As measured, Ag (Fm-3m) has a volume of 17.05 Å³/atom (293 K, diffraction). r2SCAN gives bcc Ag a cell volume per atom of 17.4 Å³/atom.
LDA predicts that TiZrSi4 [Amm2] (ε_biax = +1.2% in the (001) plane) has a DOS near EF (about ±0.2 eV) of 0.248 states/eV per atom.
LDA predicts that Li6PAs [P-6m2] (remark: doubtful: it includes the strain energy of another functional's geometry) has a ΔEf of -0.75 eV atom⁻¹.
PET-MAD-S 1.6 (machine-learned potential) gives Hf5C2Ge2Sn [R3m] a cell volume per atom of 20.5 Å³/atom.
r²SCAN+rVV10 predicts that GaAl4YN6 [P3m1] has a calculated Eg of 2.95 eV.
optB88-vdW predicts that W3Mo4 [R-3m] has a DOS near EF (about ±0.2 eV) of 0.798 states/eV per atom.
PET-OMat-S (machine-learned potential) predicts that SiGe [P-6m2] has a lowest zone-center optical phonon frequency (negative if imaginary) of 51.61 1/cm.
In the lab, Sn (I41/amd) shows a volume of 27.06 Å³/atom (298 K, diffraction). MACE-MPA-0 (machine-learned potential) predicts that Sn [Fm-3m] has a cell volume per atom of 27.5 Å³/atom.
PBEsol gives ZrMoSi4 [P2] (-0.8% biaxial strain in the (010) plane) a DOS near EF (about ±0.4 eV) of 0.299 states/eV per atom, a ΔE vs. the undeformed cell of 2.440 meV/atom and an average in-plane normal stress (+ tensile, − compressive) of -3.204 GPa.
PBEsol gives In2CdSe4 [P-42m] (sheared by +2.25% between the [110] and [001] axes) (remark: doubtful) a mean high-frequency relative permittivity of 8.193 and an orientationally averaged refractive index in the long-wavelength limit of 2.862.
SevenNet-l3i5+D3(BJ) (machine-learned potential) predicts that AlGaN2 [Pmn21] (under an applied pressure of 2 GPa) has a cell volume per atom of 10.8 Å³/atom.
PET-OMat-S (machine-learned potential) predicts that Ti3NbCo8 [P-4m2] has a cell volume per atom of 12.3 Å³/atom.